α-CsCl: calculated and measured properties

C12: calculated: r2SCAN+D4 9.6 GPa; AM05 5 GPa; PBE0 6.3 GPa; MS2 7.9 GPa; HSE06+D3 9.8 GPa; rVV10 12.5 GPa; HSE06 6.3 GPa; PBEsol 9.04 GPa; rev-vdW-DF2 9.7 GPa; vdW-DF2 9.6 GPa; LDA 15.07 GPa; r2SCAN 9.02 GPa; B3LYP 5.1 GPa; PBE 5.49 GPa | experiment: 9.2 GPa (single crystal, 293 K, ultrasonic); 8.82 GPa (CsCl type, single crystal, 298 K); 8.8 GPa (cubic, 298 K)
Thermal expansion at 300 K: calculated: PBEsol 49.39 10⁻⁶/K; PET-OMAD-S (machine-learned potential) 51.7 10⁻⁶/K; PBEsol, quasi-harmonic to first order 52 10⁻⁶/K; LDA 36.34 10⁻⁶/K | experiment: 50 10⁻⁶/K (298 K)
Volume: calculated: LDA 31.11 Å³/atom; PBE 37.08 Å³/atom; HSE06 36.38 Å³/atom; PBEsol 33.67 Å³/atom; r2SCAN 35.47 Å³/atom; PBE0 36.22 Å³/atom; PET-MAD-S 1.6 (machine-learned potential) 35.46 Å³/atom; optB88-vdW 34.55 Å³/atom; BEEF-vdW 39.1 Å³/atom; SCAN 34.92 Å³/atom; revPBE+D3 38.74 Å³/atom; BLYP 40.2 Å³/atom; r2SCAN+D3(BJ) 34.44 Å³/atom; PBE+D3 35.26 Å³/atom | experiment: 34.84 Å³/atom (diffraction)
TO phonon: calculated: optB88-vdW 102 cm⁻¹; PBE+D3 89.3 cm⁻¹; r2SCAN+D3 101 cm⁻¹; HSE06 80.2 cm⁻¹; r2SCAN 94.6 cm⁻¹; vdW-DF-cx 100 cm⁻¹; PET-MAD, harmonic, on a structure that the potential relaxed and DFT didn't 94.7 cm⁻¹; PBEsol 92.8 cm⁻¹; r2SCAN+rVV10 107 cm⁻¹; LDA 111 cm⁻¹; MS2 89 cm⁻¹; PBE0 81.2 cm⁻¹; PBE 74 cm⁻¹; r2SCAN+D4 98.2 cm⁻¹ | experiment: 101 cm⁻¹ (single crystal, 298 K); 99 cm⁻¹ (infrared reflectivity oscillator fit); 100.9 cm⁻¹; 2.95 THz, or 98.4 cm⁻¹ (infrared absorption)